{"compound": "SnGeTe2", "space_group": "Cm", "method": "PET-OMat-S (machine-learned potential)", "cell volume per atom [Å³ per atom]": 30.8}
{"compound": "Ru4NbTa3", "space_group": "#139", "system": "under 4 GPa", "method": "SevenNet-l3i5 (machine-learned potential)", "cell volume per atom [Å³ per atom]": 15.9}
{"compound": "ZrHf6N7", "space_group": "#12", "system": "under biaxial strain of +0.8% in the (001) plane", "method": "PET-OMat-S (machine-learned potential)", "cell volume per atom [Å³ per atom]": 11.8}
{"compound": "ZrSi3O8", "space_group": "#10", "method": "MACE-MPA-0+D3(BJ) (machine-learned potential)", "cell volume per atom [Å³ per atom]": 9.1}
{"compound": "Nb2Ta2CN3", "space_group": "#8", "system": "uniaxial strain ε = +3% along [100]", "method": "PET-MAD-S 1.6 (machine-learned potential)", "cell volume per atom [Å³ per atom]": 11.1}
{"compound": "CaSbBr", "space_group": "#43", "method": "PBEsol", "cell volume per atom [Å³ per atom]": 30.0}
{"compound": "TaWN2", "space_group": "Pmm2", "system": "+3% biaxial strain in the (010) plane", "method": "r²SCAN", "cell volume per atom [Å³ per atom]": 11.0}
{"compound": "Zn3Cr4DyO12", "space_group": "#204", "method": "PBE+U", "cell volume per atom [Å³ per atom]": 10.2}
{"compound": "PbCdSSe", "space_group": "#160", "method": "LDA", "cell volume per atom [Å³ per atom]": 29.5}
{"compound": "CdHg3S2Te2", "space_group": "#123", "system": "under 6 GPa", "method": "MACE-MPA-0 (machine-learned potential)", "cell volume per atom [Å³ per atom]": 23.5}
{"compound": "SnO2", "space_group": "P42/nmc", "measured": "SnO2 (P42/mnm): volume = 11.92 Å³/atom (diffraction)", "method": "revPBE", "cell volume per atom [Å³ per atom]": 12.1}
{"compound": "TiZr2HfO8", "space_group": "#8", "method": "PBE", "cell volume per atom [Å³ per atom]": 13.8}
{"compound": "FeMnAs", "space_group": "#189", "system": "under biaxial strain of -2% in the (0001) plane", "measured": "unstrained FeMnAs (P-62m): volume = 13.38 Å³/atom (diffraction)", "method": "PET-OMat-S (machine-learned potential)", "cell volume per atom [Å³ per atom]": 12.9}
{"compound": "B1 PbSe", "measured": "volume = 28.67 Å³/atom (298 K, diffraction)", "method": "PET-MAD-S 1.6 (machine-learned potential)", "cell volume per atom [Å³ per atom]": 29.6}
{"compound": "Hf2ZrO6", "space_group": "Immm", "method": "PBE", "cell volume per atom [Å³ per atom]": 11.0}
{"compound": "Cs2LiGaH4F2", "space_group": "C2/m", "method": "PET-MAD-S 1.6 (machine-learned potential)", "cell volume per atom [Å³ per atom]": 16.7}
{"compound": "HfFe2ZnO6", "space_group": "#146", "method": "PBE", "cell volume per atom [Å³ per atom]": 11.0}
{"compound": "Al3NiRhIr", "space_group": "#156", "method": "PBEsol", "cell volume per atom [Å³ per atom]": 12.9}
{"compound": "Sn2Au", "space_group": "#225", "measured": "Sn2Au (Pbca): volume = 23.72 Å³/atom (diffraction)", "method": "PET-OMAD-S (machine-learned potential)", "cell volume per atom [Å³ per atom]": 24.8}
{"compound": "Bi2HfSrSb4", "space_group": "#123", "system": "under biaxial strain of +2% in the (001) plane", "method": "PET-MAD-S 1.6 (machine-learned potential)", "cell volume per atom [Å³ per atom]": 28.6}
{"compound": "Pt2Mo-type Ni2V", "measured": "volume = 11.57 Å³/atom (diffraction)", "method": "PET-OMAD-S (machine-learned potential)", "cell volume per atom [Å³ per atom]": 11.0}
{"compound": "Ge3Si5", "space_group": "#156", "system": "under biaxial strain of -3% in the (0001) plane", "method": "LDA", "cell volume per atom [Å³ per atom]": 19.3}
{"compound": "AlSbO2Se2", "space_group": "#65", "method": "PET-OMat-S (machine-learned potential)", "cell volume per atom [Å³ per atom]": 17.5}
{"compound": "AgCd", "space_group": "Pm-3m", "measured": "volume = 18.46 Å³/atom (diffraction)", "method": "PBE", "cell volume per atom [Å³ per atom]": 19.5}